DFT results

| Formula | Space group | Case | Functional | Remark | Result | expt. |
|---|---|---|---|---|---|---|
| Pd₇In | I4/mmm | +3% [100] uniaxial strain | PET-MAD-S 1.6 (machine-learned potential) | - | lowest ω_opt(Γ) (< 0 if imaginary) 89.89 cm-1 | - |
| AlIn₃N₂PAs | Cm | - | HSE06 | - | volume 19.4 Å3/atom | - |
| BaKAuF₆ | C2 | at the lattice parameters of BaAgAuF₆ | HSE06 | doubtful: this method may have relaxed the cell to another structure than the given one; without LO-TO splitting | highest optical phonon frequency at Γ 647 cm-1 | - |
| zinc-blende magnesium sulfide | - | - | PET-OMat-S (machine-learned potential) | - | volume 23.1 Å3/atom | MgS (Fm-3m): volume = 17.61 Å³/atom (diffraction) |
| ordered Ge₀.₇₅Si₀.₂₅ | P4̄m2 | -1.5% [001] uniaxial strain | r2SCAN | - | strain energy per atom 1.716 meV atom⁻¹; uniaxial stress (+ tensile, − compressive) -1.577 GPa | - |
| Ru₂ZrN | Cmmm | - | r2SCAN | - | density 9.121 g/cm³; mean nearest-neighbour distance 2.092 Å; unit cell dimension a 4.459 Å; b-axis lattice constant 7.838 Å; unit-cell edge length c 3.202 Å; mean bond length between the Ru site and its 2 nearest neighbours 2.046 Å | - |
| cubic perovskite MgTlF₃ | - | - | r2SCAN | - | lowest ω_opt(Γ) (< 0 if imaginary) 99.31 cm-1; average electronic part of the relative permittivity 3.060; polarization-averaged long-wavelength refractive index 1.749; Δn (n_e − n_o) 0.000 | - |
| Sr₂Ag₂SeTeF₂ | P4mm | - | PBEsol | without LO-TO splitting | highest optical phonon frequency at Γ 268 cm-1 | - |